DFT results

Crystal  Space group  System  Theory  Remark  Result  experimental value
NaSbTe2  #160  -  PBEsol  -  E_form -0.42 eV atom⁻¹  -
CaAg4P2  R-3m  -  PBEsol  -  C33 100.8 GPa; C44 25.79 GPa; Poisson's ratio νH in the Hill approximation 0.363; polycrystalline longitudinal sound velocity 4.032 km/s; speed of sound (shear waves, polycrystal) 1.870 km/s; θD^el 239.1 K  -
IrTaZr2  #131  on the lattice of Ti2TaIr  r2SCAN  -  mean nearest-neighbor separation 2.581 angstrom; average Zr-site bond length (14 nearest neighbors) 2.936 angstrom  -
CuMn2As2O8  P-1  on the lattice of CuZn2As2O8  MACE-MPA-0 (machine-learned potential)  -  softest optical mode frequency at q = 0 (negative if unstable) 87.02 cm^-1  -
AlTi2N  #194  -  r2SCAN+SOC  -  calculated energy band gap 0.00 eV  band gap 0 eV (MAX phase, a metal, no gap)
AlPO4  #4  -2.4% biaxial strain in the (001) plane  PET-OMat-S (machine-learned potential)  -  elastic strain energy 1.993 meV atom⁻¹; average in-plane stress (tensile positive) -0.836 GPa  -
MnCa2O3  #164  -  PBEsol  -  electron band mass 0.71 m0  -
Zn3MgSe4  #25  -  PBEsol  -  softest optical mode frequency at q = 0 (negative if unstable) 56.11 cm^-1; average high-frequency dielectric constant 6.640; average κL at 300 K 11.75 W m⁻¹ K⁻¹; κl,avg (300 K, no isotope scattering) 12.19 W m⁻¹ K⁻¹; orientationally averaged refractive index in the long-wavelength limit 2.577  -
PtSnO4  #109  -  DD-r2SCANH  -  calculated energy band gap 2.83 eV  -
AlZnLa  #44  -1% biaxial strain in the (001) plane  SevenNet-0 (machine-learned potential)  -  volume 23.4 A^3/atom  -
Pb2BiNbO6  C2/m  -  HLE17  -  electron band mass 0.72 m0  -
BaY2Ag3  P4/mmm  -  mBEEF  -  E_form -0.38 eV atom⁻¹  -
Cd2Hg2S3Te  #160  -  LDA  doubtful: it includes the strain energy of another functional's geometry  E_form -0.37 eV atom⁻¹  -
beta-W-type InNb3  -  at 6 GPa  PET-MAD-S 1.6 (machine-learned potential)  -  volume 18.1 A^3/atom  InNb3 (Pm-3n) at ambient pressure: volume 18.64 Å³/atom (diffraction)
fluorite-type SrCl2  -  -1.6% uniaxial strain along [110]  HSE06+D3  -  calculated energy band gap 6.65 eV  unstrained SrCl2 (Fm-3m): band gap 7.5 eV
Os4Al3Si  P4/mmm  on the lattice of Fe4Al3Si  HSE06  -  calculated energy band gap 0.00 eV  -
NiBaAs  #187  -  r2SCAN  -  softest optical mode frequency at q = 0 (negative if unstable) 96.23 cm^-1  -
Y2Ag3  I4/mmm  -  SevenNet-0 (machine-learned potential)  -  bulk modulus 70 GPa  -
SnLi3  #225  at 3 GPa  r2SCAN  -  softest optical mode frequency at q = 0 (negative if unstable) 236.8 cm^-1  -
SnCuLa3Se7  #173  -2.4% biaxial strain in the (0001) plane  r2SCAN  -  elastic strain energy 4.656 meV atom⁻¹; average in-plane stress (tensile positive) -1.013 GPa  -
EuVNiAs2  I-4m2  -  PBEsol  -  C13 63.87 GPa; C33 82.40 GPa; C44 40.64 GPa; highest spin moment of any atom 6.798 μB; Poisson's ratio νH in the Hill approximation 0.295; polycrystalline longitudinal sound velocity 4.127 km/s  -
CsLi2F3  I4/mmm  -  G0W0+BSE  -  EB of the lowest-lying direct exciton 1.519 eV; energy of the lowest optically active exciton 10.22 eV; refractive index n at 589 nm with electron-hole interaction 1.536  -
MgCa4S5  #71  -  PBEsol+D3  doubtful: it includes the strain energy of another functional's geometry  E_form -2.13 eV atom⁻¹  -
AlLa  #221  on the lattice of YAl  r2SCAN  without LO-TO splitting  maximum zone-center phonon frequency (no LO-TO splitting) 249 cm^-1  -